triclinic FrBrCl3 [#1], neutral Cl vacancy (site 1 of 6), 30-atom supercell by TASK → calculated maximum gap around the Fermi energy 1.422 eV, calculated HOMO-LUMO gap 1.422 eV
cubic Fr2RbLuF6 [#225], substitutional Cl impurity at the F site, 1/18 substitution by DFT-HSE06 → calculated maximum gap around the Fermi energy 6.738 eV, calculated HOMO-LUMO gap 6.738 eV
scheelite-type LuVO4 [I41/a] by r2SCAN-L → calculated maximum gap around the Fermi energy 2.807 eV, calculated HOMO-LUMO gap 2.807 eV [experiment: LuVO4 (I41/amd): band gap = 3.76 eV (optical absorption)]
tetragonal Rb2KNbO4 [#121], neutral H interstitial, 32-atom supercell by DFT-r2SCAN → calculated maximum gap around the Fermi energy 3.430 eV, calculated HOMO-LUMO gap 0.000 eV
tetragonal GeSe2 [#122], substitutional Pd impurity at the Ge site, 1/16 substitution by DFT-HSE06 → calculated maximum gap around the Fermi energy 0.872 eV, calculated HOMO-LUMO gap 0.827 eV, net spin magnetization integrated over the cell 2 Bohr magnetons, maximum spin magnetic moment on a single atom 0.457 Bohr magnetons [experiment: undoped GeSe2 (amorphous): optical gap = 2.2 eV (optical absorption)]
tetragonal NbVO5 [#129], neutral O vacancy (next to 1 Nb), 28-atom supercell by DFT-HSE06 → calculated maximum gap around the Fermi energy 2.990 eV, calculated HOMO-LUMO gap 0.000 eV
6H-ZnS [#186], substitutional Hg impurity at the Zn site (site 1 of 3), x_Hg = 4.17% by DFT-PBEsol → calculated maximum gap around the Fermi energy 1.866 eV, calculated HOMO-LUMO gap 1.866 eV [experiment: undoped ZnS (6H, P63mc): band gap = 3.84 eV]
chalcopyrite CdSnP2 [I-42d], Ag substituting for Sn, 1 in 8 by DFT-HSE06 → calculated maximum gap around the Fermi energy 0.842 eV, calculated HOMO-LUMO gap 0.000 eV [experiment: undoped CdSnP2 (chalcopyrite, I-42d): band gap = 1.17 eV (298 K, direct)]